First-principles data

According to DFT-r2SCAN, Y4GeBiSe2 (Imma) (-1% (001) biaxial strain) has an atomic volume of 26.0 Å³/atom. At the DFT-PBEsol level, Ti3Pd2PtIn3 (P-62m) (+3.6% uniaxial strain along [0001]) shows an atomic volume of 17.4 Å³/atom. At the PET-OMAD-S (machine-learned potential) level, YIrGe2 (Cmcm) shows an atomic volume of 19.0 Å³/atom. According to r2SCAN+SOC, LaCuO3 (Pm-3m) has an atomic volume of 11.3 Å³/atom. When LaCuO3 (P4/mmm) is measured, the volume is 11.59 Å³/atom (diffraction). According to rMS-RPBEl, Au4Sn2BiSb (I-4m2) has an atomic volume of 23.5 Å³/atom. According to DFT (LDA), Pt2Al3 (P-3m1) (uniaxial strain ∥ [0001]: +2.4%) has an atomic volume of 15.8 Å³/atom. According to PET-OMat-S (machine-learned potential), Ta3VMoC5 (Cm) has an atomic volume of 10.7 Å³/atom. At the PET-OMat-S (machine-learned potential) level, Cs2PdHgBr6 (I4/mmm) (uniaxial strain ∥ [100]: -3%) shows an atomic volume of 36.4 Å³/atom. According to rev-vdW-DF2, Pb3C (Cmme) has an atomic volume of 28.1 Å³/atom. At the SevenNet-0 (machine-learned potential) level, tristrontium aluminate (I4/mmm) (+2.4% (100) biaxial strain) shows an atomic volume of 13.6 Å³/atom. At the DFT-PBEsol level, PbPtF6 (R-3m) shows an atomic volume of 13.5 Å³/atom. According to DFT-r2SCAN, D019 Fe3Sn (P63/mmc) has an atomic volume of 14.2 Å³/atom. When it is measured, the volume is 13.98 Å³/atom (diffraction). According to DFT-r2SCAN, HfCo4Ge6 (I-42m) (uniaxial strain ∥ [110]: -0.5%) has an atomic volume of 14.6 Å³/atom. At the DFT-r2SCAN level, Ga2AlB2N5 (R3m) shows an atomic volume of 9.0 Å³/atom. According to PET-MAD-S 1.6 (machine-learned potential), Sc3In2N5 (Immm) (+3% (100) biaxial strain) has an atomic volume of 12.4 Å³/atom. According to rev-vdW-DF2, NbPt3S8 (C2/m) has an atomic volume of 19.1 Å³/atom. According to r2SCAN+D3(BJ)-ATM, C4H2N4S4 (C2/c) (at 3 GPa) has an atomic volume of 12.5 Å³/atom. When C4H2N4S4 (C2/c) at ambient pressure is measured, the volume is 15.05 Å³/atom (291 K, diffraction). According to DFT-PBEsol, PtRuF6 (P312) has an atomic volume of 12.0 Å³/atom. At the DFT (LDA) level, Cs2TlRhCl6 (Fm-3m) shows an atomic volume of 27.3 Å³/atom. At the DFT-PBEsol level, Ru3Ni (P6_3/mmc) (at 8 GPa) shows an atomic volume of 12.3 Å³/atom. According to DFT-PBEsol, NbMo15 (Pm-3m) has an atomic volume of 15.4 Å³/atom. According to DFT-r2SCAN, Ti4ZnRh (P4/nmm) (at 16 GPa) has an atomic volume of 14.3 Å³/atom. According to TPSS, gamma-nickel has an atomic volume of 10.5 Å³/atom. As measured, Ni (Fm-3m) has a volume of 10.94 Å³/atom (diffraction). At the DFT-PBEsol level, BaPdZn3 (Pm-3m) shows an atomic volume of 22.9 Å³/atom.